DFT (PBEsol) run on (001)-oriented Ti6CO2 surface [Pnnm], 8.9 Å film finished: work function φ = 3.2 eV
HISS run on (001)-oriented AmI2 surface [P21/c], 11.4 Å film finished: EA = 2.2 eV
MACE-MPA-0 (machine-learned potential) run on TiAl2 [Cmmm], Ru substituting for Al (site 1 of 3), 1 in 24 finished: substitution energy E_sub = -0.3 eV
revTPSS run on Y4Hf2As5P [Cm] (remark: doubtful: it includes the strain energy of another functional's geometry) finished: enthalpy of formation = -1.5 eV per atom
DFT (r2SCAN) run on PdBiSe [P213] finished: length of lattice vector a = 6.497 angstrom [lab value: a = 6.432 Å]
DFT (PBEsol) run on Mg4SeTe3 [R3m], (11-20) surface, 6.7 Å film finished: E_surf = 0.4 J/m^2
DFT (PBEsol) run on Fe3Ge [Pm-3m], (311) surface, 6.5 Å film finished: calculated bandgap = 0.0 eV
DFT (PBEsol) run on Pt2Al3 [P-3m1], Zr atom occupying an Al lattice site (ZrAl) (6-fold site), 1 in 18 finished: electronic density of states near the Fermi level (within about 0.4 eV) = 0.231 states/eV per atom
SOGGA run on CaZnSbH [R-3m], Ge atom occupying a Sb lattice site (GeSb), 1 in 8 finished: substitution energy E_sub = 0.7 eV
hybrid DFT (HSE06) run on YPt4Ge, slab model of the (001) surface, about 14 Å thick (on the ordered crystal's own axes) finished: work function φ = 3.9 eV
DFT (PBEsol) run on Fe3PtPd3Ni5 [Pm], neutral antisite Fe on the Pd sublattice (FePd) (next to 4 Fe, 3 Ni, 3 Pd and 2 Pt), 24-atom cell finished: electronic density of states near the Fermi level (within about 0.4 eV) = 0.880 states/eV per atom, degree of spin polarisation around E_F = -56.62 %, total spin moment per cell = 29.57 μ_B, maximum local spin moment = 3.030 μ_B
DFT (PBEsol) run on Pb4O2SBr2 [C2/m] finished: calculated bandgap = 1.6 eV